Calculated properties

r2SCAN0 predicts that SnSi₂C₃ (space group P3m1, no. 156) has a theoretical band gap of 2.43 eV. GLLB-SC gives Ge₂SiN₄ (space group I4̄2d, no. 122) a theoretical band gap of 3.76 eV. PBEsol+U predicts that TiRuO₄ (space group Cmmm, no. 65) has a theoretical band gap of 0.00 eV. DFT (PBE) gives SiC (space group Ama2, no. 40) a theoretical band gap of 0.00 eV. Measurements on SiC (6-layer polytype, P63mc) find a band gap of 3.02 eV (an indirect gap, less the exciton's binding energy, at 4.2 K, by photoluminescence).